1. Ti2Se3Te (P-6m2), -1.2% [0001] uniaxial strain: DFT (LDA) density of states within about 0.4 eV of the Fermi level 0.675 states/eV per atom
2. Mn3B (I-42m): DFT-PBEsol density of states within about 0.4 eV of the Fermi level 1.159 states/eV per atom
3. xenon (Im-3m): PET-OMat-S+D3(BJ) (machine-learned potential) volume 64 Å³ per atom
4. Ca4Ag4Bi3Sb (I4mm): optB86b-vdW density of states within about 0.4 eV of the Fermi level 0.119 states/eV per atom
5. Au2SnS2Se (Cmc21): PBEsol+U volume 26 Å³ per atom
6. Sc6O (P-31m), under biaxial strain of -3.6% in the (0001) plane: r2SCAN+rVV10 density of states within about 0.2 eV of the Fermi level 1.432 states/eV per atom
7. ZrZnSnAl (Pmmm): DFT-PBEsol density 6.862 g/cm³, mean distance to the nearest neighbour 2.893 Å, lattice constant a 4.087 Å, lattice constant b 4.096 Å, lattice constant c 4.370 Å, mean distance from the Sn site to its 12 nearest neighbours 2.960 Å
8. TiNb2Cd (P42/mmc): DFT-HSE06 density of states within about 0.2 eV of the Fermi level 0.916 states/eV per atom
9. PtNi4 (I4/mmm), ferromagnetic: DFT (LDA) net magnetic moment 0.5 μB per atom
10. BaPdS2 (Cmcm): DFT-r2SCAN (remark: doubtful) hole mass (harmonic mean over directions) 1.153 m_e
11. Ti3Cu5 (Cmmm): MACE-MPA-0 (machine-learned potential) volume 14 Å³ per atom
12. Zn3P2O8 (P-1): MACE-MPA-0 (machine-learned potential) volume 12 Å³ per atom [observed: Zn3P2O8 (C2/c): volume 12.80 Å³/atom (diffraction)]
13. CrZrTaC3 (Imm2): DFT-PBEsol volume 11 Å³ per atom
14. Sn3Zn2Te5 (R-3m): PET-MAD-S 1.6 (machine-learned potential) volume 29 Å³ per atom
15. Pd9AuSn2 (P4/mmm): DFT-PBEsol volume 16 Å³ per atom
16. Cs2Te3 (Cmc21), +1% [100] uniaxial strain: SCAN mean electron effective mass 0.41 electron masses
17. MgHg7Te8 (I-42m), in the MgCd7Te8 lattice: r2SCAN0 calculated smallest direct gap 0.922 eV
18. Ta5MoSi2 (P-4m2): mBEEF density of states within about 0.2 eV of the Fermi level 0.827 states/eV per atom
19. ZrTaCrC (P-6m2): TPSS net magnetic moment 0.3 μB per atom
20. Pu4BiPb3 (Pm-3m): DFT-HSE06 (remark: not the ground state) net magnetic moment 2.7 μB per atom
21. Y6WS12 (R-3): PET-OMAD-S (machine-learned potential) lowest optical phonon at the zone centre (negative if imaginary) -57.41 cm⁻¹
22. PdPt3Si8 (Pm-3m): PBEsol+SOC (remark: doubtful) density of states within about 0.4 eV of the Fermi level 0.332 states/eV per atom
23. Ti2ScN (R-3m): DFT-r2SCAN density 4.273 g/cm³, mean distance to the nearest neighbour 2.333 Å, lattice constant a 3.037 Å, lattice constant c 22.57 Å, mean distance from the Sc site to its 12 nearest neighbours 3.091 Å
24. Fe3Co3Pt2 (Pmm2): EV93 density of states within about 0.2 eV of the Fermi level 0.831 states/eV per atom, spin polarisation near the Fermi level -62.87 %, largest spin moment on one atom 2.889 μB
25. Hg3S2Se (P63mc), under biaxial strain of +3% in the (0001) plane: PET-OMat-S+D3(BJ) (machine-learned potential) volume 28 Å³ per atom
26. SrHOBr (P63mc): mBEEF calculated smallest direct gap 5.609 eV
27. C4I2F6Te (C2/c): SevenNet-0+D3(BJ) (machine-learned potential) lowest optical phonon at the zone centre (negative if imaginary) 15.92 cm⁻¹
28. TaCo5Al4 (P4/mmm): DFT-HSE06 calculated band gap 0.0 eV
29. Ta4ReTe10 (Cm), +1% biaxial strain in the (001) plane: DFT-r2SCAN density of states within about 0.4 eV of the Fermi level 0.472 states/eV per atom
30. chalcopyrite AgTlTe2: DFT-PBEsol volume 34 Å³ per atom [observed: AgTlTe2 (I-4m2): volume 29.23 Å³/atom (diffraction)]
31. BaPd2Ga (R-3m), under biaxial strain of -1.5% in the (0001) plane: DFT-r2SCAN density of states within about 0.2 eV of the Fermi level 0.452 states/eV per atom, mean Fermi velocity 5.289 10⁵ m/s, energy relative to the unstrained cell 4.695 meV/atom, mean in-plane stress, positive in tension -1.963 GPa
32. TaNb6MoC4 (P3m1): OFR2 (remark: doubtful: it includes the strain energy of another functional's geometry) formation energy -0.6 eV per atom